cubic perovskite CaO3V; DFT-PBEsol; magnetic moment: 0.07 μB per atom
orthorhombic Fe3NiPdPt (Pmm2); DFT-PBE; magnetic moment: 1.65 μB per atom
tetragonal FePt3 (P4/mmm), pressure: 3 GPa; DFT-PBEsol; magnetic moment: 0.00 μB per atom; vs observed: Fe0.25Pt0.75 (alloy, Fm-3m) at ambient pressure: saturation moment per atom = 0.94 μB (4.2 K, magnetization)
TiTaO4 (I-4m2); DFT-HSE06; magnetic moment: 0.15 μB per atom
tetragonal AuCoLa2Sb4 (P-4m2), +1.5% biaxial (001) strain at constant perpendicular cell length; DFT (LDA); magnetic moment: 0.19 μB per atom
orthorhombic CoFeMnNi (Pmmm); WC; magnetic moment: 1.01 μB per atom; vs observed: CoFeMnNi (fcc, Fm-3m): saturation moment per atom = 0.19 μB (as-cast, not at 0 K)
tetragonal Nd2NiO4 (I4/mmm), -1% (110) biaxial strain; LAK; magnetic moment: 0.86 μB per atom
tetragonal F6MnNaTl2 (I4/mmm); PBE+U; magnetic moment: 0.00 μB per atom
Li2CoCl4 (Cmmm); DFT-PBEsol; magnetic moment: 0.43 μB per atom; vs observed: saturation moment per atom = 0.34 μB (powder, in a saturating field, 2.5 K, SQUID magnetisation at 70 kOe)
tetragonal Fe3MnN (P4/mmm), [001]–[110] shear strain: +6.75%; DFT-PBEsol; magnetic moment: 1.66 μB per atom
cubic CuMn3Zn4 (Im-3m), -1% (111) biaxial strain; DFT-PBE; magnetic moment: 0.00 μB per atom
CsCl-type CuTi; PW91; magnetic moment: 0.44 μB per atom
orthorhombic CoFe2NiPd2 (Amm2), uniaxially strained by +3% along [010], zero transverse strain; DFT-PBE; magnetic moment: 1.51 μB per atom
cubic MoOS (F-43m); DFT (LDA); magnetic moment: 0.66 μB per atom
orthorhombic O4TiV (Pmn21); DFT-PBE; magnetic moment: 0.17 μB per atom
CoCu2Al2 (R3m), +2% biaxial strain in the (0001) plane; LDA (VWN); magnetic moment: 0.16 μB per atom
MoCo (P-6m2), on the lattice of MoRu; DFT-PBEsol; magnetic moment: 0.34 μB per atom
rhombohedral F8Li2Ni3 (R-3m); LDA (VWN); magnetic moment: 0.46 μB per atom
tetragonal CoHfLi2P2 (P-4m2); WC; magnetic moment: 0.11 μB per atom
monoclinic MnO4Pb (P21/c); DFT-r2SCAN; magnetic moment: 0.17 μB per atom
monoclinic CoRuSi2 (P21), [010]–[100] shear strain: +2.4%; DFT-PBE; magnetic moment: 0.24 μB per atom
Mn2SSe (P-6m2), at 4 GPa; DFT-PBEsol; magnetic moment: 1.02 μB per atom
Fe3SeO6 (R3), on the lattice of Fe3SO6; DFT-r2SCAN; magnetic moment: 0.40 μB per atom
orthorhombic MoNbO4 (Cmmm), same cell size and shape as NbTiO4; DFT (LDA); magnetic moment: 0.05 μB per atom
Cr3TiN (R-3m); DFT-PBE; magnetic moment: 0.00 μB per atom
cubic CoNi2Pd (F-43m); DFT-r2SCAN; magnetic moment: 0.91 μB per atom
orthorhombic Fe2NiPt (Pmmm); DFT-PBEsol; magnetic moment: 1.59 μB per atom
tetragonal Ca2MnO6V (P4/mmm); DFT-PBEsol; magnetic moment: 0.28 μB per atom
hexagonal FeLaNi4 (P-6m2); DFT-PBEsol; magnetic moment: 0.63 μB per atom
trigonal Mn2NiO3 (P-3m1); DFT-PBE; magnetic moment: 0.00 μB per atom
MnFeGe (P63/mmc), +1% biaxial strain in the (0001) plane; LAK; magnetic moment: 1.87 μB per atom
tetragonal BePb2SrTi (P4/nmm); r2SCAN+rVV10 (remark: doubtful); magnetic moment: 0.39 μB per atom